First-principles data

According to HSE, Zn2AlPN4 (space group Pmn21) has a formation energy from the elements of -0.74 eV/atom.
At the r²SCAN level, La3Ni8P8 (space group P4/mmm) shows a net magnetization of 0.00 μB per atom.
According to r²SCAN, La4Ni3Ir (space group Imm2) has a shear modulus of 14 GPa and an elastic modulus (E) of 39 GPa.
At the r²SCAN level, CsSc2ZrSbTe3 (space group R3m) shows a volume of 30.9 Å³/atom.
At the r2SCAN+U level, Sc7IrMo8O32 (space group P1) shows a compression modulus of 216 GPa.
At the r²SCAN level, a (01-12) slab of Ba2CaB2N4 (space group R-3m) (remark: may be polar) shows a surface formation energy of 1.04 J m⁻².
At the GGA-PBEsol level, Ac6N5F (space group C2/m) shows a shear modulus of 55 GPa and an elastic modulus (E) of 139 GPa.
According to r2SCAN+U, SrCa8Cu7F32 (space group Pmmm) (remark: the magnetic order is undecided) has a maximum local magnetic moment of 0.81 μB, a J_s of 0.02 T and an energy change from FM to the most stable non-FM ordering of -1 meV per magnetic atom.
According to the study of a defect (r2SCAN, against HSE06's band edges), a H interstitial (H_i) in Be5CN2 (space group P63mc) has a defect formation enthalpy at mid-gap E_F under the growth conditions most favourable to the defect of 2.26 eV.
According to r²SCAN, Cs2SnF4 (space group Pnma) has a net magnetization of 0.00 μB per atom.
According to r²SCAN, a (331) slab of FeCoP (space group F-43m) has a surface formation energy of 1.65 J m⁻².
At the r2SCAN+U level, UTaO5 (space group C2/c) shows a net magnetization of 0.00 μB per atom.
At the HSE level, LaYAl2O6 (space group Pmn21) shows a theoretical E_g^dir of 6.38 eV, a theoretical electronic band gap E_g with SOC included of 6.35 eV, a mass density of 5.95 g/cc and a ΔE vs. competing phases of 28 meV/atom.
According to r2SCAN+U, CuMn7Si16O40 (space group P1) has a compression modulus of 141 GPa.
At the r²SCAN level, monoclinic WO3 (space group P21/c) shows a low-frequency dielectric constant of 86.7. Experiment gives it a static permittivity of 300.
At the r2SCAN+U+rVV10 level, Cu2B2O5 (space group P-1) shows a maximum local magnetic moment of 0.74 μB, a J_s of 0.00 T and an energy change from FM to the most stable non-FM ordering of -12 meV per magnetic atom.
According to r²SCAN, a (101) slab of SrTaO3 (space group I4/mcm) has a work function Φ of 2.38 eV.
According to HSE06+D3, ordered Mg0.25Hg0.25Cd0.25Zn0.25Te (space group I-4) has a theoretical energy gap of 1.89 eV.
At the r2SCAN+rVV10 level, the (100) surface of LaI2Cl (space group P21/m) shows a surface formation energy of 0.17 J m⁻².
According to HSE, GaSiAsTe2 (space group Cc) has a theoretical energy gap of 1.11 eV.
At the r2SCAN+rVV10 level, a (100) slab of Ba4As2Te (space group Cc) (remark: may be polar) shows a surface formation energy of 0.69 J m⁻².
According to r2SCAN+rVV10, VF5 (space group Pnma) has a volume of 13.0 Å³/atom. Experimentally, it has a volume of 14.16 Å³/atom (diffraction).
According to r²SCAN, interstitial H in CuBe2 (space group Fd-3m) has an E_b of one added H atom of -1.03 eV, a ΔV on adding one H atom of 4.2 Å³ and a H-induced change in net cell magnetic moment (one atom added) of 0.00 μB.
According to r2SCAN+rVV10, a (100) slab of RuIrTe4 (space group P21/c) has a surface formation energy of 0.92 J m⁻².
According to r²SCAN, Hf12InPbGe4C6 (space group P-6) has a formation energy from the elements of -0.84 eV/atom.
According to HSE, RbCu9HgMnSb4S13 (space group C2) has a volume of 21.5 Å³/atom.
According to r2SCAN+rVV10, MgZnGe2Te5 (space group P3m1) has a volume of 27.9 Å³/atom.
At the r²SCAN level, a (001) slab of YInAl2O6 (space group Pmn21) shows a surface formation energy of 1.66 J m⁻².
At the r2SCAN+rVV10 level, BaTh2Sb2S (space group P4/nmm) shows a mass density of 7.60 g/cc, an energy of cohesion of 5.45 eV/atom and a DOS at E_F of 0.534 per eV per atom.
At the r2SCAN+rVV10 level, CsIr2B2 (space group P4/mmm) shows a net magnetization of 0.00 μB per atom.
At the r²SCAN level, Ni7Ir2Al8Si2 (space group R-3m) shows a shear modulus of 69 GPa and an elastic modulus (E) of 185 GPa.
At the r2SCAN+U level, CuBe2AlO4 (space group P-3m1) shows a volume of 8.3 Å³/atom.